Crystal	Symmetry	Case	Theory	Remark	Result	experimental value
KH₂Cl₃	Imm2	-	r2SCAN, static, by perturbation theory	-	powder average of the second-order non-linear coefficient d at zero frequency 1.21 pm/V; maximum static SHG coefficient for parallel polarizations 2.10 pm/V	-
ScZrMo2C4	P-3m1	-	DFT (r2SCAN)	-	ω_log (r2SCAN) 34.6 meV; r2SCAN London penetration depth λ_L in the clean limit 82 nm; clean-limit coherence length (r2SCAN) 16 nm; relative spread of the superconducting gap Δ_k across the Fermi surface in r2SCAN 14 %; r2SCAN product λ⟨ω²⟩ of EPC constant and mean square phonon frequency 1737 meV²	-
InGaO₃	R3c	-	r2SCAN, averaged at 300 K	-	mean hole effective mass m_h* 2.42 mₑ	-
BaSbS2I	Cmcm	-	an independent-particle absorption spectrum (r2SCAN, shifted to HSE06's gap)	-	absorption onset (α = 1 μm⁻¹) 2.36 eV; high-frequency dielectric constant ε_∞ in the independent-particle approximation 5.75; difference in optical absorption threshold between polarizations 0.30 eV; calculated absorption onset offset E_onset − E_g 0.42 eV	-
YCo₂B₂N	I4/mmm	-	DFT (r2SCAN)	-	cell volume per atom 10.2 Å3/atom	-
chalcopyrite CuAlS₂	-	-	the Wannier-Mott model (on r2SCAN's masses and permittivity)	-	Wannier-Mott exciton radius 14.2 Å; excitonic binding energy E_B from the Mott–Wannier model 0.085 eV	-
TlInS₂-III	-	-	r2SCAN+rVV10	-	net magnetization 0.00 Bohr magnetons per atom	-
Yb₂Sn	P6₃/mmc	-	DFT (r2SCAN)	-	calculated band gap E_g 0.00 eV	-
BaNi2P4	I4/mmm	-	DFT (r2SCAN)	-	cell volume per atom 17.5 Å3/atom	-
MgIrAs	Pnma	-	r2SCAN+rVV10	-	ρ 9.93 g/cm3; decomposition energy (negative if stable) 92 meV/atom; atomisation energy per atom 4.61 eV/atom; D(E_F) 0.315 per eV per atom	-
In₂(CN₂)₃	C2/m	-	r2SCAN, of the electrons alone, at long wavelengths	-	refr. index 1.952; linear birefringence 0.656	-
KHoTi₂O₆	C2/m	-	DFT (r2SCAN)	4f moments left out	net magnetization 0.00 Bohr magnetons per atom	-
Cs₂AuScI₆	P4/mmm	-	rev-vdW-DF2	-	cell volume per atom 40.6 Å3/atom	-
CaAg₂Sn₂Te₄	R-3m	-	DFT (PBE)	-	net magnetization 0.00 Bohr magnetons per atom	-
LiCuCN2	Pccm	-	hybrid DFT (HSE06)	-	calculated band gap E_g 3.48 eV	-
Ca3SbP	Pnma	-	hybrid DFT (HSE06)	-	net magnetization 0.00 Bohr magnetons per atom	-
LiCu₃Se₂	C2/m	-	hybrid DFT (HSE06)	-	calculated minimum direct energy gap 0.82 eV	-
LiPbCl₃	R3c	-	hybrid DFT (HSE06)	-	calculated band gap E_g 4.98 eV	-
KSbTe	Cmme	-	r2SCAN+rVV10	-	energy width of the hyperbolic regime 3.59 eV; chroma 1; CIELAB L* 85; a* (CIE 1976 L*a*b*) -1; CIELAB b* 0.00; minimum ħω_p over polarizations 0.83 eV	-
KInO₂	P6₃/mmc	-	DFT (r2SCAN)	-	formation enthalpy -1.81 eV/atom	-
PdAuAl4	I41/amd	-	DFT (r2SCAN)	-	ρ 6.45 g/cm3; decomposition energy (negative if stable) 14 meV/atom; atomisation energy per atom 4.21 eV/atom; D(E_F) 0.34 per eV per atom	-
CaZn₂As₂	P-3m1	temperature: 300, grain: 50	Boltzmann equation in PET-MAD, on a structure that the potential relaxed and DFT didn't	-	relative coherence contribution to the lattice thermal conductivity at 300 K (BTE, machine-learned potential) 4 %; 4-phonon scattering normalised by total scattering for heat-transporting modes at 300 K (phonon Boltzmann equation, MLFF) 7 %; κ-weighted median phonon MFP (MLIP, BTE, 300 K) 35.1 nm; κ_l,avg (grain size 50 nm, 300 K, MLIP-BTE) 2.51 W m-1 K-1	-
LiMg₂Pt₃Sb₃	P3m1	-	r2SCAN, from the optical spectrum	-	ω_p,intra 6.04 eV	-
TaNbCCl₂	P3m1	-	r2SCAN+rVV10	-	net magnetization 0.00 Bohr magnetons per atom	-
Li₃BiSe₂Br₂	P3m1	-	r2SCAN+D4	-	formation enthalpy -1.27 eV/atom	-
RuOsGe₃	P-4c2	-	r2SCAN, of the electrons alone, at long wavelengths	-	linear birefringence 0.170; refr. index 4.658	-
SrBr₂	Pmn2₁	-	DFT (r2SCAN)	-	cell volume per atom 34.7 Å3/atom	SrBr2 (P4/n): volume = 32.08 Å³/atom (diffraction)
Be₂SbI	I-42d	-	r2SCAN+rVV10	-	calculated minimum direct energy gap 2.12 eV	-
NaZnN3Te	Aem2	-	DFT (r2SCAN)	-	ρ 4.47 g/cm3; atomisation energy per atom 2.68 eV/atom	-
Ca2CoH4	I4/mmm	-	DFT (r2SCAN)	-	ρ 2.70 g/cm3; atomisation energy per atom 3.06 eV/atom; D(E_F) 0.122 per eV per atom	-
KInCl3	R-3	-	r2SCAN+rVV10	-	ρ 2.79 g/cm3; decomposition energy (negative if stable) 131 meV/atom; atomisation energy per atom 3.13 eV/atom	-
SrN₂	I4/mmm	-	DFT (PBEsol)	-	logarithmic average phonon frequency ω_log 22.6 meV; product λ⟨ω²⟩ of EPC constant and mean square phonon frequency 505 meV²	-